{"compound": "SbSBr", "space_group": "Pnma, #62", "method": "OFR2", "V/N [A^3/atom]": 27, "experimental value": "volume = 26.75 Å³/atom (diffraction)"}
{"compound": "A15 Cr3Ga", "space_group": "Pm-3n, #223", "method": "B3LYP", "V/N [A^3/atom]": 16, "experimental value": "volume = 12.58 Å³/atom (diffraction)"}